GGA-PBEsol predicts that F12 Ga1 Rb4 V1 (space group #164) (remark: without LO-TO splitting) has a highest zone-center phonon of 687 cm⁻¹.
r²SCAN predicts that Nd4 O8 Pb1 Sr1 (space group #38) has a theoretical band gap of 1.86 eV.
DFT-LDA predicts that Ge1 O6 Si2 (space group #21) (biaxial ε∥ = +1%, (010) plane) has an energy relative to the unstrained cell of 1.400 meV/atom and a mean in-plane stress, positive in tension of 1.690 GPa.
GGA-PBEsol gives Al1 Ga1 P1 Sb1 (space group #25) a volume of 24.3 Å³ per atom.
PBE+D3(BJ) predicts that 2H-SnS2 (biaxial ε∥ = +2.4%, (0001) plane) has an energy relative to the unstrained cell of 10.94 meV/atom and a mean in-plane stress, positive in tension of 3.174 GPa.
r2SCAN+D3(BJ) gives Mo1 Se2 Te2 Ti1 (space group #156) (in the WMoSe2Te2 lattice) a theoretical band gap of 0.00 eV.
PBE+D3+SOC predicts that Mg2PBr (space group P3m1) has an electron effective mass of 0.20 electron masses.
DFT-LDA gives Ga1 Sc1 Se2 Te1 (space group #160) (remark: doubtful: it includes the strain energy of another functional's geometry) a formation energy of -0.98 eV per atom.
GGA-PBE gives C2 Cd2 Co3 Ni3 (space group #99) a volume of 11.4 Å³ per atom.
GGA-PBE gives K1 Sb1 Se2 (space group #13) (+4.5% strain along the [001] axis, no transverse cell relaxation) an electron effective mass of 0.42 electron masses.
GGA-PBEsol predicts that B4 Co1 Lu2 Ru5 (space group #65) (biaxial ε∥ = +1%, (010) plane) has a lattice constant a of 5.490 Å, a lattice constant b of 9.060 Å, a lattice constant c of 6.011 Å, a density of 10.64 g/cm³, a mean distance to the nearest neighbour of 2.281 Å and a shortest distance from Co to its first shell of neighbours of 2.109 Å.
r²SCAN predicts that Ba2HfZrO6 (space group P4/mmm) has a theoretical smallest direct gap of 4.029 eV.
GGA-PBEsol predicts that Nb1 O4 Ti1 (space group #115) (in the AlNbO4 lattice) has a density of states within about 0.2 eV of the Fermi level of 0.676 states/eV per atom, a spin polarisation near the Fermi level of 86.80 % and a largest spin moment on one atom of 0.463 μB.
GGA-PBEsol gives Al1 N3 Sc2 (space group #164) ([1-100] axis strained uniaxially by +3%) a lowest optical phonon at the zone centre (negative if imaginary) of 175.1 cm⁻¹.
In experiments on Nb1 O4 Y1 (C2/c) at ambient pressure, the volume is 12.22 Å³/atom (diffraction). r²SCAN gives Nb1 O4 Y1 (space group #115) (at a pressure of 15 GPa) a volume of 10.7 Å³ per atom.
PBEsol+D3(BJ) predicts that infinite-layer CaCuO2 has a volume of 11.1 Å³ per atom.